First-principles data

[r²SCAN] TaAu [P4/mmm]: electronic density of states near the Fermi level (within about 0.2 eV) = 0.609 states/eV per atom, Fermi-surface average of v_F = 6.724 10⁵ m/s, direction-averaged Drude plasma frequency = 6.858 eV, ħω_p,ab = 7.523 eV, ħω_p,c = 5.283 eV, ρ_0λ averaged over transport directions = 7.887 10⁻¹⁶ Ω m²
[PBEsol+SOC] CaZrCo2 [P4/mmm]: electronic density of states near the Fermi level (within about 0.2 eV) = 0.674 states/eV per atom, highest spin moment of any atom = 0.474 Bohr magnetons, maximum absolute m_orb over all atomic sites = 0.026 Bohr magnetons
[r²SCAN] Hf3Si5 [P-62m]: electronic density of states near the Fermi level (within about 0.2 eV) = 0.466 states/eV per atom
[GGA-PBEsol] CuAlGe [F-43m]: electronic density of states near the Fermi level (within about 0.2 eV) = 0.210 states/eV per atom, Fermi-surface average of v_F = 7.543 10⁵ m/s, Voigt–Reuss–Hill shear modulus = 11.40 GPa, VRH Young's modulus = 32.83 GPa, stiffness matrix element C11 = 100.5 GPa, stiffness matrix element C12 = 87.78 GPa
[DFT-LDA] TiNbRu4Al2 [Pmm2]: electronic density of states near the Fermi level (within about 0.2 eV) = 0.705 states/eV per atom
[HSE03] MgLaIrGe2 [I-4m2]: electronic density of states near the Fermi level (within about 0.2 eV) = 0.338 states/eV per atom
[GGA-PBEsol] palladium silicide [Immm]: electronic density of states near the Fermi level (within about 0.2 eV) = 0.329 states/eV per atom, Fermi-surface average of v_F = 8.439 10⁵ m/s, Voigt–Reuss–Hill shear modulus = 55.43 GPa, VRH Young's modulus = 151.4 GPa, direction-averaged Drude plasma frequency = 7.127 eV, ħω_p,ab = 7.637 eV [expt.: Pd2Si (P-62m): plasma energy = 2.8 eV (Drude fit to optical constants)]
[WC] TaHfMoRh [P4mm], with the lattice vectors of TaNbMoRh: electronic density of states near the Fermi level (within about 0.2 eV) = 0.520 states/eV per atom
[HSE] LuO2 [P-1]: electronic density of states near the Fermi level (within about 0.2 eV) = 0.159 states/eV per atom
[r2SCAN+rVV10] La2NiCu [Amm2], with the lattice vectors of La2PdCu: electronic density of states near the Fermi level (within about 0.2 eV) = 0.956 states/eV per atom, Fermi-surface average of v_F = 3.291 10⁵ m/s
[DFT-LDA] CaYSi2 [Amm2]: electronic density of states near the Fermi level (within about 0.2 eV) = 0.577 states/eV per atom, Fermi-surface average of v_F = 3.379 10⁵ m/s
[MS-B86bl] SrCaAg2 [P4/mmm]: electronic density of states near the Fermi level (within about 0.2 eV) = 0.767 states/eV per atom
[HISS] Ti2AlN [P63/mmc], +2% uniaxial strain along [1-100], other dimensions held: electronic density of states near the Fermi level (within about 0.2 eV) = 0.341 states/eV per atom, strain energy E_s = 5.997 meV/atom, tension-positive uniaxial stress = 7.285 GPa
[r²SCAN] TiTa2Si2 [P4/mbm]: electronic density of states near the Fermi level (within about 0.2 eV) = 0.249 states/eV per atom
[HSE] Ti2ZnN MAX phase: electronic density of states near the Fermi level (within about 0.2 eV) = 0.334 states/eV per atom
[MS1] V2Pt [Fmmm]: electronic density of states near the Fermi level (within about 0.2 eV) = 1.110 states/eV per atom, Fermi-surface average of v_F = 3.049 10⁵ m/s